Simulation summary

- Au6BSn2 (Fm-3m, No. 225): PET-OMat-S (machine-learned potential) (remark: without LO-TO splitting) highest zone-center phonon 401 cm⁻¹
- CoNi5 (Cmmm, No. 65), at the lattice parameters of CoCu5: r2SCAN (remark: without LO-TO splitting) highest zone-center phonon 242 cm⁻¹
- Ag2HgSe4Sn (I-42m, No. 121): rev-vdW-DF2 (remark: without LO-TO splitting) highest zone-center phonon 206 cm⁻¹
- naumannite (Ag2Se): PET-OMAD-S (machine-learned potential) (remark: without LO-TO splitting) highest zone-center phonon 186 cm⁻¹
- GaPtRh2 (P4/mmm, No. 123), at the lattice parameters of Rh2PtSn: HSE06 (remark: without LO-TO splitting) highest zone-center phonon 186 cm⁻¹
- LiSe3Ta (R3c, No. 161): r2SCAN (remark: without LO-TO splitting) highest zone-center phonon 297 cm⁻¹
- CsGe2KPd (P-6m2, No. 187): r2SCAN (remark: without LO-TO splitting) highest zone-center phonon 389 cm⁻¹
- ZrRhNiCu (Pmmm): PBEsol (remark: without LO-TO splitting) highest zone-center phonon 243 cm⁻¹
- hcp Al (P63/mmc, No. 194), +1.6% [0001] uniaxial strain: vdW-DF3-opt1 (remark: without LO-TO splitting) highest zone-center phonon 289 cm⁻¹
- AuBrO2Sr2 (R-3m, No. 166): SevenNet-l3i5 (machine-learned potential) (remark: without LO-TO splitting) highest zone-center phonon 522 cm⁻¹
- Al7AsN2P4 (R3m, No. 160): PBEsol (remark: without LO-TO splitting) highest zone-center phonon 706 cm⁻¹
- Nb2PdPt (I4/mmm, No. 139): PET-OMat-S (machine-learned potential) (remark: without LO-TO splitting) highest zone-center phonon 228 cm⁻¹
- CuLaPb (P63mc, No. 186): PBEsol (remark: without LO-TO splitting) highest zone-center phonon 153 cm⁻¹
- akimotoite (MgO3Si) (R-3, No. 148), [11-20], [0001] shear strain component = +4.5%: r2SCAN (remark: without LO-TO splitting) highest zone-center phonon 822 cm⁻¹; vs observed: unstrained MgO3Si (R-3): highest zone-centre phonon 802 cm⁻¹ (powder, 293 K, Raman spectroscopy)
- CuPt2Zr (I4/mmm, No. 139), at the lattice parameters of TiPt2Cu: SevenNet-0 (machine-learned potential) (remark: without LO-TO splitting) highest zone-center phonon 220 cm⁻¹
- Ge4Sn (R3m, No. 160), -0.8% [0001] uniaxial strain: r2SCAN (remark: without LO-TO splitting) highest zone-center phonon 285 cm⁻¹
- NiSi2 (Fm-3m, No. 225), (110) plane strained biaxially by -1.5%: HSE06 (remark: without LO-TO splitting) highest zone-center phonon 358 cm⁻¹
- Bi3Fe2Pd2SbZr4 (C2, No. 5): PET-OMat-S (machine-learned potential) (remark: without LO-TO splitting) highest zone-center phonon 229 cm⁻¹
- Cd3SnS3Te (R3m), on the lattice of Cd3ZnS3Te: HSE06 (remark: without LO-TO splitting) highest zone-center phonon 294 cm⁻¹
- Ba3Bi2Ca3H3Sb (R32, No. 155), pressure: 4 GPa: PBEsol (remark: without LO-TO splitting) highest zone-center phonon 1059 cm⁻¹
- AgBrCl3Ga (P1, No. 1), under uniaxial strain of +2% in the [100] direction, other dimensions fixed: HISS (remark: without LO-TO splitting) highest zone-center phonon 373 cm⁻¹
- delafossite CuGaO2 (R-3m): PBEsol (remark: without LO-TO splitting) highest zone-center phonon 712 cm⁻¹; vs observed: highest zone-centre phonon 729 cm⁻¹ (rhombohedral delafossite, Raman spectroscopy)
- CdAl4Sb4S (R3m): r2SCAN (remark: without LO-TO splitting) highest zone-center phonon 437 cm⁻¹
- BaSbSr (P4/nmm, No. 129): PET-OMat-S (machine-learned potential) (remark: without LO-TO splitting) highest zone-center phonon 132 cm⁻¹